NaIrS2 [P-3m1]
functional: DFT-r2SCAN
lattice constant a: 3.638 Å
lattice constant c: 6.263 Å

zircon-type O₄SiZr, Be substitutional on Si, 25% Be substitution
functional: DFT-r2SCAN
lattice constant a: 6.612 Å
lattice constant c: 5.983 Å
mean distance from the doped site to its 4 nearest neighbours: 1.622 Å
change in volume per atom: -0.440 %

orthorhombic PPt₃Sr₄ [Pmm2], La substitutional on Sr (next to 4 P and 3 Pt), 1 in every 16 substituted
functional: DFT-r2SCAN
lattice constant a: 4.417 Å
lattice constant b: 4.399 Å
lattice constant c: 10.96 Å
mean distance from the doped site to its 7 nearest neighbours: 3.109 Å
change in volume per atom: -0.803 %

tetragonal CCo₂MgRu [P4/mmm]
functional: DFT-PBEsol
lattice constant a: 3.773 Å
lattice constant c: 3.976 Å

hexagonal IrRu₃ [P6₃/mmc]
functional: DFT-r2SCAN
lattice constant a: 5.422 Å
lattice constant c: 4.290 Å

hexagonal Co₉Ir [P6̄m2], Pd substitutional on Co (site 1 of 5), 3.7% Pd substitution
functional: DFT-PBEsol
lattice constant a: 2.528 Å
lattice constant c: 20.05 Å
mean distance from the doped site to its 12 nearest neighbours: 2.562 Å
change in volume per atom: 1.492 %

tetragonal PtTa₈ [I4/mmm]
functional: DFT-r2SCAN
lattice constant a: 9.678 Å
lattice constant c: 3.383 Å

trigonal Ba₃Nb₂O₉Sr [P3̄m1], C substitutional on O (6-fold site), 1 in every 18 substituted
functional: DFT-r2SCAN
lattice constant a: 6.004 Å
lattice constant c: 7.601 Å
mean distance from the doped site to its 2 nearest neighbours: 2.311 Å
change in volume per atom: 1.376 %

tetragonal Al₄AuBa₂In₃ [P4̄m2], Si substitutional on In (4-fold site), 6.67% Si substitution
functional: DFT-PBEsol
lattice constant a: 4.653 Å
lattice constant c: 11.33 Å
mean distance from the doped site to its 4 nearest neighbours: 2.533 Å
change in volume per atom: -0.919 %

monoclinic CoC₁₄N₂H₁₈O₅ [Pm]
functional: r²SCAN+rVV10
lattice constant a: 6.110 Å
lattice constant b: 7.057 Å
lattice constant c: 10.54 Å
β of the conventional cell: 95.66 °

orthorhombic MgO₄Se [Pnma], Au substitutional on Mg, 1 in every 8 substituted
functional: DFT-HSE06
lattice constant a: 9.052 Å
lattice constant b: 6.894 Å
lattice constant c: 5.002 Å
mean distance from the doped site to its 6 nearest neighbours: 2.325 Å
change in volume per atom: 3.071 %

monoclinic Ni₄Si₄Ti₃ [C2/m]
functional: DFT-r2SCAN
lattice constant a: 7.285 Å
lattice constant b: 12.11 Å
lattice constant c: 3.705 Å

perovskite GeO₃Zn [Pnma], Pd substitutional on Ge, 1 in every 8 substituted
functional: DFT-HSE06
lattice constant a: 5.087 Å
lattice constant b: 7.333 Å
lattice constant c: 5.010 Å
mean distance from the doped site to its 6 nearest neighbours: 1.975 Å
change in volume per atom: 1.063 %

Ruddlesden-Popper Ba₂O₄Zr
functional: DFT-PBEsol
lattice constant a: 4.172 Å
lattice constant c: 13.32 Å
expt.: a = 4.205, c = 13.587 Å (diffraction)

L12 Co₃Ta [Pm3̄m]
functional: DFT-r2SCAN
lattice constant a: 3.600 Å
expt.: a = 3.61 Å (α cP4)

orthorhombic AgAlO₂ [Pna2₁], Cu substitutional on Ag, 1 in every 8 substituted
functional: DFT-HSE06
lattice constant a: 5.474 Å
lattice constant b: 6.996 Å
lattice constant c: 5.332 Å
change in volume per atom: -0.670 %